1. Li3BiS3 (R-3, #148): r2SCAN magnetic moment per atom 0.00 Bohr magnetons per atom
2. Co3Ni (P6_3/mmc, #194): r2SCAN largest local moment 1.94 μB, magnetisation μ_0M 1.67 T, magnitude of the spin polarisation of the Fermi-level density of states 48 %, energy of the lowest non-ferromagnetic order relative to the ferromagnetic state 122 meV per magnetic atom
3. Re2Os2P (P63/mmc): PBE E_form -0.02 eV per atom
4. HfIrAl (P-62m, #189): PBEsol, harmonic lowest non-acoustic phonon frequency at Γ using the PBEsol functional (negative values denote imaginary modes) 101 cm^-1, PBEsol maximum zone-center phonon frequency without the nonanalytic term 347 cm^-1, PBEsol frequency of the softest cell-doubling mode (negative values denote imaginary modes) -124 cm^-1, largest imaginary phonon frequency from PBEsol (shown as negative, 0 if none) -124 cm^-1, maximum phonon frequency (PBEsol) 347 cm^-1
5. RbGdPdO3 (C2/m): r2SCAN largest local moment 6.85 μB, magnetisation μ_0M 0.00 T, energy of the lowest non-ferromagnetic order relative to the ferromagnetic state -2 meV per magnetic atom
6. Li2BaCl4 (I-42m, #121), compare: mixture: RPBE volume calculated with the RPBE functional 29.00 A^3/atom, ΔE_f (RPBE) -1.988 eV per atom
7. Cs2CoO2 (I4/mmm): r2SCAN+rVV10 mass per unit volume 4.56 g/cm³, E_compound − E_competing phases 50 meV per atom, cohesive energy E_c 3.78 eV per atom
8. LaMgIn (P-62m): r2SCAN V/N 28.7 A^3/atom
9. LiSr2Mg2N3 (P3m1): r2SCAN+rVV10, harmonic frequency of the lowest-lying optic mode at the Brillouin-zone centre (r²SCAN, imaginary taken as negative) 92 cm^-1, r2SCAN wavenumber of the highest optical mode at Γ excluding the non-analytical term 553 cm^-1, lowest r2SCAN phonon frequency at zone-boundary points q = G/2 (negative if imaginary) 49 cm^-1, most negative vibrational frequency with the r2SCAN meta-GGA (0 if all frequencies are real) 0 cm^-1, phonon cutoff frequency from r2SCAN 590 cm^-1, r2SCAN phonon frequency averaged over all modes 310 cm^-1
10. Rb2NaMnBr6 (I4/m, #87): r2SCAN+U largest local moment 4.02 μB, magnetisation μ_0M 0.15 T, energy of the lowest non-ferromagnetic order relative to the ferromagnetic state 8 meV per magnetic atom
11. LaAcAg2Sb4 (Cm, #8): r2SCAN+rVV10 V/N 27.4 A^3/atom
12. Rb2NiCl6 (Fm-3m, #225): PBE V/N 28.4 A^3/atom
13. Na4SI2 (I4/mmm, #139): HSEsol V/N 31.1 A^3/atom
14. TiNb2InB4 (P-6m2, #187): PBE E_form -0.74 eV per atom
15. Mn4FeCo2 (P4/nmm, #129): r2SCAN largest local moment 3.78 μB, magnetisation μ_0M 0.00 T, magnitude of the spin polarisation of the Fermi-level density of states 0.0 %
16. Sr2CuFeO5 (P4/mmm, #123): r2SCAN+U computed bandgap energy 0.67 eV
17. RbNa3SnO3 (R-3): r2SCAN magnetic moment per atom 0.00 Bohr magnetons per atom
18. Li2AuSb (F-43m): HSEsol mass per unit volume 8.11 g/cm³, E_compound − E_competing phases -34 meV per atom
19. CrFeAs2 (P21/m): r2SCAN V/N 15.5 A^3/atom
20. α-aluminum phosphate: at 0 K, r2SCAN maximum clamped Pockels coefficient r^S 0.29 pm/V, maximum n³r (clamped) 1.0 pm/V, max. n³r^S/ε (ε parallel to the field) 0.23 pm/V
21. Cs2Cu2SnS4 (C222, #21): HSEsol computed direct gap E_g^dir 1.94 eV, mass per unit volume 4.79 g/cm³, E_compound − E_competing phases 28 meV per atom
22. CsMn2F6 (P4_12_12, #92): r2SCAN+rVV10 largest local moment 3.78 μB, magnetisation μ_0M 0.73 T, magnitude of the spin polarisation of the Fermi-level density of states 100 %, energy of the lowest non-ferromagnetic order relative to the ferromagnetic state 15 meV per magnetic atom
23. Rb2CuAuBr6 (I4/mmm, #139): HSE06 computed direct gap E_g^dir 0.76 eV
24. ordered Sc0.5Al0.5N (R-3m, #166): r2SCAN V/N 9.8 A^3/atom
25. CsMnNbSe4 (I-4, #82): r2SCAN V/N 34.0 A^3/atom
26. RbMnF4 (C2/c, #15): r2SCAN V/N 15.2 A^3/atom; vs experimental value: RbMnF4 (P21/c): volume 15.33 Å³/atom (293 K, diffraction)
27. gallium (Cmce, #64): r2SCAN E_form 0.00 eV per atom
28. K4BeMnS4 (P4_2/mmc, #131): r2SCAN mass per unit volume 2.30 g/cm³, E_compound − E_competing phases 69 meV per atom, cohesive energy E_c 3.50 eV per atom
29. Mn2Ni3Ga3 (P63/mcm): r2SCAN computed bandgap energy 0.00 eV
30. Cs2SnGeCl6 (Fm-3m): HSE06 magnetic moment per atom 0.00 Bohr magnetons per atom
31. Li13Zn5Si2 (R3m): PBE E_form -0.20 eV per atom
32. Eu(OH)2 (P-3m1): r2SCAN+rVV10 E_form -1.94 eV per atom